We ran r2SCAN on ZnSnSb2 [I-42d] and found that its bulk elastic modulus is 48 GPa. Experimentally, ZnSnSb2 (I-42d) has a bulk modulus of 52.6 GPa (polycrystal, from pulse-echo speeds of sound extrapolated to zero porosity).

When Mg2HgTe3 [Cc] is calculated with r2SCAN, the bulk elastic modulus is 38 GPa.

We ran r²SCAN+rVV10 on Ir3Ni [I4/mmm, #139] and found that its bulk elastic modulus is 341 GPa.

When orthorhombic GeS is calculated with r²SCAN+rVV10, the bulk elastic modulus is 31 GPa. Experimentally, it has a bulk modulus of 40.7 GPa (alpha-SnS type).

We ran r²SCAN+rVV10 on Ba3Na2 [I4/mmm, #139] and found that its bulk elastic modulus is 8 GPa.

When Hf2Fe2Ca3SiO12 [I4_1/acd, #142] is calculated with r²SCAN+U, the bulk elastic modulus is 131 GPa.

When PdCoSb2 [P-3m1, #164] is calculated with r²SCAN+rVV10, the bulk elastic modulus is 125 GPa.

When IrNd6O12 [R-3, #148] is calculated with r2SCAN, the bulk elastic modulus is 140 GPa.

We ran r²SCAN+rVV10 on Zn7Al [P-6m2] and found that its bulk elastic modulus is 85 GPa.

We ran r2SCAN on Y2Fe2Co15 [R-3m] and found that its bulk elastic modulus is 158 GPa.

We ran r2SCAN on Ti3N [R-3c, #167] and found that its bulk elastic modulus is 167 GPa.

We ran r2SCAN on epsilon-V4Ag2O11 [C2/m, #12] and found that its bulk elastic modulus is 90 GPa.